DFT results

| Compound | Space group | System | Theory | Volume [Å³ per atom] | measured |
|---|---|---|---|---|---|
| WMo2 | P-3m1, No. 164 | - | optB88-vdW | 16.0 | - |
| rock salt scandium monosulfide | - | (001) biaxial strain, ε = +2% | MACE-MPA-0 (machine-learned potential) | 18.3 | unstrained ScS (Fm-3m): volume = 17.23 Å³/atom (diffraction) |
| rutile-type ZrO2 | P42/mnm | +1.2% biaxial strain in the (100) plane | rigid-ion Morse (force field) | 12.9 | unstrained ZrO2 (P21/c): volume = 11.88 Å³/atom (diffraction) |
| Ba2TiSnO6 | P4/mmm, No. 123 | under uniaxial strain of -2.4% in the [001] direction | PBE | 13.6 | - |
| Cd2SSe | Cm, No. 8 | Cm configuration, 50% heteroatomic pairs | PBE | 27.9 | - |
| Cd4ZnSeS4 | Cm | +2.4% uniaxial strain along [010] | Stillinger-Weber (force field) | 24.6 | - |
| Cd2MgZnS2Se2 | Fmm2, No. 42 | under uniaxial strain of -1.6% in the [010] direction | PET-MAD-S 1.6 (machine-learned potential) | 24.6 | - |
| Ba2SrZr2SnO9 | P3m1, No. 156 | pressure: 12 GPa | rigid-ion Morse (force field) | 13.5 | - |
| W2MoN3 | Amm2, No. 38 | (010) biaxial strain, ε = -3% | PBE | 9.9 | - |
| potassium chloride | - | - | PBE | 32.5 | volume = 31.15 Å³/atom (diffraction) |
| IrCuGa6 | P-6m2, No. 187 | pressure: 4 GPa | PET-MAD-S 1.6 (machine-learned potential) | 15.5 | - |
| Ba3SrNb2O9 | P-3m1, No. 164 | (0001) biaxial strain, ε = -1.5% | PET-MAD-S 1.6 (machine-learned potential) | 15.5 | unstrained Ba3SrNb2O9 (P63/mmc): volume = 16.33 Å³/atom (diffraction) |
| W2TiMoSe8 | Pmm2, No. 25 | (010) biaxial strain, ε = -1% | PBE+D3(BJ) | 19.7 | - |
| MoNbS4 | P-6m2, No. 187 | (0001) biaxial strain, ε = +2.4% | GFN1-xTB (tight binding) | 17.8 | - |
| SnSi7 | Amm2 | at 1.5 GPa | PET-OMat-S (machine-learned potential) | 21.7 | - |
| VMoN2 | P4/mmm, No. 123 | pressure: 3 GPa | PBEsol | 9.2 | - |
| palladium | - | - | PBEsol | 14.6 | volume = 14.75 Å³/atom (diffraction) |
| Ta2MoCN2 | Amm2, No. 38 | - | PBE | 11.5 | - |
| B2 nickel monoaluminide | - | - | PBEsol | 11.7 | volume = 11.96 Å³/atom (diffraction) |
| Au4PdIn2Sn | Pmm2 | - | PBE | 20.7 | - |
| SnSi4C5 | R3m | at 3 GPa | PBE | 11.4 | - |
| NbSi7C8 | R3m, No. 160 | - | PBE | 11.0 | - |
| Ag2PbSiO4 | Pmmm, No. 47 | - | PBE+D3(BJ) | 12.7 | - |
| gallium(II) sulfide | Fm-3m, No. 225 | - | LDA | 17.3 | GaS (P63/mmc): volume = 21.57 Å³/atom (diffraction) |